In experiments on Ni2 Th1 (P6/mmm), the volume is 17.47 Å³/atom (diffraction). Ni2 Th1 in Fd-3m, No. 227 was studied in r2SCAN, where its mean atomic volume equals 16.1 Å³ per atom.

Within LDA, ordered Ga0.25Al0.75N in P-43m, No. 215 (under 16 GPa) is found to have a mean atomic volume of 9.8 Å³ per atom.

Within PBE, S2 Sn1 in Fd-3m, No. 227 is found to have a mean atomic volume of 24.5 Å³ per atom.

When In (I4/mmm) is measured, the volume is 25.49 Å³/atom (diffraction). In in Fm-3m, No. 225 was studied in RPBE, where its mean atomic volume equals 29.2 Å³ per atom.

In the lab, unstrained CsYCdSe3 (Cmcm) shows a volume of 30.91 Å³/atom (153 K, diffraction). Within AM05, CsYCdSe3 in Cmcm (+1% biaxial strain in the (010) plane) is found to have a mean atomic volume of 32.2 Å³ per atom.

Within PBE+D3(BJ), Mo1 Re1 Te8 W2 in Pm, No. 6 (under 6 GPa) is found to have a mean atomic volume of 22.4 Å³ per atom.

AgNi3In2 in P-6m2 was studied in PBE, where its mean atomic volume equals 17.3 Å³ per atom.

ordered W0.5Mo0.5O3 in Pmn21, No. 31 (+2% (010) biaxial strain) was studied in r²SCAN+rVV10, where its mean atomic volume equals 12.4 Å³ per atom.